DFT results

FeMgO3 (No. 146) by r²SCAN → largest site-resolved magnetic moment 3.57 Bohr magnetons, magnetization 0.00 T, lowest energy among non-FM spin configurations, referenced to FM -59 meV per magnetic atom
Ni2MnScSb2 (No. 122) by r²SCAN → net magnetization 0.69 μ_B/atom
YbP2O4Cl (No. 47) by r²SCAN (remark: the magnetic order is undecided) → net magnetization 0.10 μ_B/atom
CdKAs (No. 129) by the RPA on formation and cohesion (on PBEsol's orbitals) → RPA cohesive energy 2.02 eV per atom
MnBa2K4Si2 (No. 38) by r²SCAN → cell volume per atom 49.2 Å³ per atom
VMnF8 (No. 12) by r2SCAN+U → cell volume per atom 12.8 Å³ per atom
MnRb2I6 (No. 164) by GGA-PBE → formation energy from the elements -0.80 eV per atom
Ga2FeS4 (No. 82) by r2SCAN+rVV10 → cell volume per atom 20.8 Å³ per atom [experiment: Ga2FeS4 (P-3m1): volume = 19.91 Å³/atom (diffraction)]
RbK2ScF6 (P21/c) by r²SCAN → crystallographic density Dx 2.97 g/cm³, energy relative to the most stable decomposition products 19 meV atom⁻¹, atomisation energy per atom 4.72 eV per atom
NpLuF6 (No. 31) by r²SCAN (remark: the magnetic order is undecided) → net magnetization 0.00 μ_B/atom
PtUSi (No. 62) by GGA-PBE → formation energy from the elements -0.71 eV per atom
Pt2WV (No. 119), spin polarisation off by r²SCAN → cell volume per atom 14.7 Å³ per atom